Simulation summary

## CoNiSi4 (R-3m, No. 166)
PBEsol results
volume: 13 Å³ per atom

## InTe, two-dimensional crystal, on the lattice of InSe
PBEsol results
calculated band gap: 1.1 eV

## ordered Si0.5Ge0.25Sn0.25 (P3m1, No. 156)
PBE results
lattice constant a: 4.110 Å
lattice constant c: 6.795 Å
density: 4.134 g/cm³
mean distance to the nearest neighbour: 2.452 Å

## PbSi3 (P2/m, No. 10)
revTPSS results
density of states within about 0.2 eV of the Fermi level: 0.103 states/eV per atom

## GaB2As3 (P3m1, No. 156)
r2SCAN results
volume: 17 Å³ per atom

## Mg2CdZn2O5 (R3m, No. 160), -1% uniaxial strain along [11-20]
SevenNet-0+D3(BJ) (machine-learned potential) results
energy relative to the unstrained cell: 0.381 meV/atom
uniaxial stress, positive in tension: -0.958 GPa

## Sn2PtS4Se2, two-dimensional crystal, +1.6% biaxial strain in its plane
HSE06@PBE results
calculated smallest direct gap: 2.408 eV

## Na2TlFeF6 (P2_1/c, No. 14)
PBE+U results
lattice constant a: 5.895 Å
lattice constant b: 6.247 Å
lattice constant c: 10.31 Å
β of the conventional cell: 124.1 °

## β-NaFeO2-type ZnGeN2, -1% biaxial strain in the (001) plane
MACE-MPA-0 (machine-learned potential) results
volume: 12 Å³ per atom
experiment: unstrained ZnGeN2 (Pna21): volume 11.40 Å³/atom (diffraction)

## Ta2NbCo9 (P-3m1)
PBE results
lattice constant a: 5.136 Å
lattice constant c: 6.292 Å
density: 11.38 g/cm³
mean distance to the nearest neighbour: 2.567 Å

## AlB3N4 (Pmm2)
PBE+D3(BJ) results
lattice constant a: 2.639 Å
lattice constant b: 6.392 Å
lattice constant c: 4.707 Å
density: 2.414 g/cm³
mean distance to the nearest neighbour: 1.499 Å

## WTaSe2Te2 (P3m1)
LDA (VWN) results
density of states within about 0.2 eV of the Fermi level: 0.541 states/eV per atom

## CdTeMoO6, two-dimensional crystal, -1.5% uniaxial strain in its plane, at right angles to a shortest lattice vector
PET-OMat-S (machine-learned potential) results
energy relative to the unstrained cell: -0.406 meV/atom
uniaxial stress, positive in tension: -0.064 N/m

## beta-Si3N4, -0.8% uniaxial strain along [0001]
PBE results
calculated smallest direct gap: 4.561 eV
experiment: unstrained Si3N4 (γ, spinel, Fd-3m): band gap 5.05 eV (direct)

## D022 VNi3 (I4/mmm), at 6 GPa
PBE results
density of states within about 0.2 eV of the Fermi level: 0.636 states/eV per atom
mean Fermi velocity: 2.815 10⁵ m/s

## NbWSSe3 (P3m1), -1% biaxial strain in the (0001) plane
r²SCAN+rVV10 results
density of states within about 0.2 eV of the Fermi level: 0.426 states/eV per atom